Benchmark for L12 ScPd3 (Pm-3m)

Volume: calculated: PET-OMAD-S (machine-learned potential) 15.36 Å³/atom; LDA+SOC 14.91 Å³/atom; DFT (PBE) 16.1 Å³/atom; DFT (r2SCAN) 15.69 Å³/atom; hybrid DFT (HSE06) 15.77 Å³/atom; PET-OMat-S (machine-learned potential) 16.08 Å³/atom; rev-vdW-DF2 15.8 Å³/atom; DFT (PBEsol) 15.34 Å³/atom; revPBE 16.39 Å³/atom; MACE-MPA-0 (machine-learned potential) 16.41 Å³/atom; SevenNet-0 (machine-learned potential) 16.18 Å³/atom; SCAN 15.59 Å³/atom; optB88-vdW 16.05 Å³/atom; DFT-LDA 14.87 Å³/atom | lab: 15.63 Å³/atom (diffraction); 15.79 Å³/atom (diffraction); 15.50 Å³/atom (diffraction)
Lattice constant a: calculated: DFT (PBEsol) 3.944 Å; DFT (PBE) 4.009 Å | lab: 3.969 Å (diffraction)